First-principles data

With r²SCAN, we obtain for the (100) La1 Li1 O4 V1 surface (space group P4/nmm) (t_film = 5.7 Å) (remark: doubtful) an electron work function of 3.0 eV.
Calculations on the (001) Co1 Pd1 Si2 surface (space group P21) (t_film = 9.3 Å) with GGA-PBE yield an electron work function of 4.7 eV.
Calculations on the (110) gamma titanium aluminide surface (t_film = 6.0 Å) with GGA-PBE yield an electron work function of 4.0 eV.
Calculations on the (111) L12 trinickel aluminide surface (t_film = 6.1 Å) with GGA-PBEsol yield an electron work function of 4.9 eV.
Calculations on the (10-10) delafossite copper indium oxide surface (space group R-3m) (t_film = 3.8 Å) with GGA-PBEsol yield an electron work function of 5.4 eV.
With WC, we obtain for a two-dimensional structure of Nb1 S4 W1 an electron work function of 5.9 eV.
With GGA-PBEsol, we obtain for the (110) Ag1 Au1 In1 surface (space group F-43m) (t_film = 9.0 Å) an electron work function of 4.5 eV.
With GGA-PBEsol, we obtain for the (001) C2 Hf3 N1 surface (space group I4/mmm) (t_film = 20.6 Å) an electron work function of 3.4 eV.
With LDA, we obtain for a two-dimensional structure of Mo1 O6 W1 (space group Amm2) (layer count 1) (remark: doubtful) an electron work function of 8.3 eV.
With LDA, we obtain for the (0001) Ta1 W3 surface (space group R-3m) (t_film = 5.6 Å) an electron work function of 3.9 eV.
Calculations on a slab cut parallel to the (001) plane of Nb1 Si6 Ta2 (~13 Å thick ({0001} of the parent hexagonal lattice), outermost Ta replaced by Mo) with WC yield an electron work function of 4.5 eV.
Calculations on the (010) surface of CoNiGeSi (space group Pmc21) (11.6 Å film) with GGA-PBE yield an electron work function of 4.2 eV.
Calculations on the (101) CuAl2-type iron digermanide surface (t_film = 5.6 Å) with GGA-PBE (remark: not the ground state) yield an electron work function of 4.2 eV.
Experiment gives NiSi (Pnma) a work function of 4.7 eV. Calculations on the (001) B31 nickel monosilicide surface (t_film = 11.3 Å) with r2SCAN+rVV10 yield an electron work function of 4.6 eV.
With r²SCAN, we obtain for the (11-20) Au1 Ni1 Pd1 Sn1 surface (space group P3m1) (t_film = 6.0 Å) (remark: doubtful: the cells may differ in a second way, such as a distortion that only some of them made, so their differences needn't come from the stated change) an electron work function of 4.6 eV.
With GGA-PBEsol, we obtain for the (11-20) Fe1 Mn1 S1 Se1 surface (space group R3m) (t_film = 3.5 Å) an electron work function of 4.8 eV.
When Mo (Im-3m) is measured, the work function is 4.53 eV. Calculations on the (311) surface of Mo (space group Im-3m) (4.7 Å film) with GGA-PBEsol yield an electron work function of 4.0 eV.
Experiment gives Zr (P63/mmc) a work function of 4.05 eV (thermionic). Calculations on the (001) surface of Zr (space group Fm-3m) (11.2 Å film) with r²SCAN yield an electron work function of 3.8 eV.
Experimentally, Bi (α-As type, R-3m) has a work function of 4.3 eV. With LDA, we obtain for the (0001) surface of rhombohedral Bi (space group R-3m) (7.7 Å film) an electron work function of 4.4 eV.
With r²SCAN, we obtain for the (100) Pt1 Ru3 surface (space group Imm2) (t_film = 8.1 Å) an electron work function of 4.7 eV.
With GGA-PBEsol, we obtain for a slab cut parallel to the (10-10) plane of platinum ditelluride (PtTe2) (around 14 Å in thickness) an electron work function of 4.8 eV.
Calculations on the (10-10) Mn1 Pd1 Te2 surface (space group P-3m1) (t_film = 7.1 Å) with GGA-PBEsol yield an electron work function of 4.7 eV.
Calculations on the (100) surface of Hf4PdCd (space group C2/m) (5.9 Å film) with GGA-PBE yield an electron work function of 3.8 eV.
Calculations on the (0001) Mo1 Pb2 surface (space group P6222) (t_film = 7.6 Å) with LDA yield an electron work function of 4.0 eV.
With rev-vdW-DF2, we obtain for a two-dimensional structure of Hf1 Se1 Te1 (space group P3m1) (layer count 1) (remark: doubtful) an electron work function of 4.9 eV.
With GGA-PBE, we obtain for the (010) Cr1 Fe1 Te2 surface (space group Imm2) (t_film = 17.1 Å) an electron work function of 4.6 eV.
In the lab, NbSi2 (P6222) shows a work function of 4.18 eV (298 K). With GGA-PBEsol, we obtain for the (0001) surface of C40 NbSi2 (space group P6222) (4.4 Å film) an electron work function of 4.4 eV.
With revPBE, we obtain for the (11-20) C2 Nb1 Ta1 surface (space group P-6m2) (t_film = 3.7 Å) an electron work function of 3.8 eV.
Calculations on the (11-20) AlB2-type yttrium diboride surface (space group P6/mmm) (t_film = 11.5 Å) with r2SCAN+rVV10 yield an electron work function of 3.0 eV.
When the (111) surface of Ag (Fm-3m) is measured, the work function is 4.6 eV (fcc, (111) face, 300 K, UPS secondary electron cutoff). With RPBE, we obtain for the (111) fcc silver surface (t_film = 9.6 Å) an electron work function of 4.2 eV.
With LDA, we obtain for a (010) film of NiGe (about 10 Å thick, with Pt for the outermost Ni) an electron work function of 5.2 eV.
Calculations on the (001) facet of strontium disilicide (SrSi2) (space group P4132) (t_film = 6.6 Å) with HSE06 yield an electron work function of 3.5 eV.